Simulation summary

compound  symmetry  measured  method  mean atomic volume [Å³ per atom]
ZrCaAs2  R-3m  -  r2SCAN+rVV10  22.8
Ge2WO5  P2_1/c  -  r2SCAN+rVV10  15.7
Ti3TaC4  Cmmm  -  r²SCAN  10.4
Hf5Ge3N  P6_3/mcm  -  r²SCAN  16.7
Ru3MnTi4  P4/mmm  -  r²SCAN  14.4
ilmenite NaBiO3  R-3  volume = 14.30 Å³/atom (diffraction)  r2SCAN+U  14.3
In2AuDy  Cmcm  -  r²SCAN  22.7
HfSi2O6  C2/c  -  r²SCAN  12.7
Ir3Ti4  P-1  -  r²SCAN  14.9
lambda-LaBO3  -  volume = 12.52 Å³/atom (diffraction)  r2SCAN+rVV10  12.2
InCo4CuTe8  F-43m  -  r²SCAN  23.7
Ti2PbCaO6  Amm2  -  PBEsol  12.4